crystal; symmetry; case; theory; remark; result; observed
In₂Se₃S₂; Cm, monoclinic; -; PET-OMAD-S (machine-learned potential); -; bulk modulus 26 GPa; -
NbSn2; I4/mmm; -; DFT (PBEsol); -; ΔE_f -0.17 eV atom⁻¹; -
thallium gallium telluride; Ama2, orthorhombic; -; r2SCAN meta-GGA; doubtful; hole eff. mass (directional harmonic avg.) 0.733 m0; TlGaTe2 (I4/mcm): hole mass = 0.73 m_e (Hall effect analysis)
C₁₀H₁₀Cl₄N₂Pt; C2/m, monoclinic; pressurized to 6 GPa; optPBE-vdW; -; theoretical minimum vertical band gap 0.948 eV; -
CS2; Pa-3; -; HSE06+D3; -; effective mass of electrons 2.84 m0; -
Hg₂CdMgSe₄; P4mm, tetragonal; keeping the MgCdHg₂S₄ lattice; r2SCAN meta-GGA; -; average DOS within approximately ±0.2 eV of the Fermi level 0.286 states/eV per atom; -
K3MnCl5; I4/mcm; spins ferromagnetic; HSE06 hybrid DFT; -; maximum site-projected spin moment 4.441 Bohr magnetons; -
Zn₃Cd₂Mg₃O₈; Cm, monoclinic; pressurized to 12 GPa; DFT-LDA; -; hole eff. mass (directional harmonic avg.) 0.766 m0; -
Cd₂SiGeO₆; R3̄, rhombohedral; R3̄ configuration, 100% heteroatomic pairs; HSE06 hybrid DFT; -; theoretical bandgap energy 3.73 eV; -
CuZrF6; R-3; -; r2SCAN+D3(BJ); -; "average DOS within approximately ±0.2 eV of the Fermi level 0.588 states/eV per atom; electron spin polarization in an energy window around E_F -100 %; maximum site-projected spin moment 0.807 Bohr magnetons; ΔE relative to P3̄ -93.54 meV atom⁻¹"; -
Pt5Ga3; Pbam; -; r2SCAN meta-GGA; -; "average DOS within approximately ±0.4 eV of the Fermi level 0.279 states/eV per atom; VRH shear modulus G 49.93 GPa; VRH Young's modulus 138.4 GPa; ν_H 0.386; longitudinal acoustic velocity (polycrystalline average) 4.035 km/s; polycrystalline transverse sound velocity 1.738 km/s"; -
Fe₁₃Ba₂O₂₂; Cmce, orthorhombic; -; DFT (PBEsol); -; magnetic moment per atom 0.70 μB/atom; -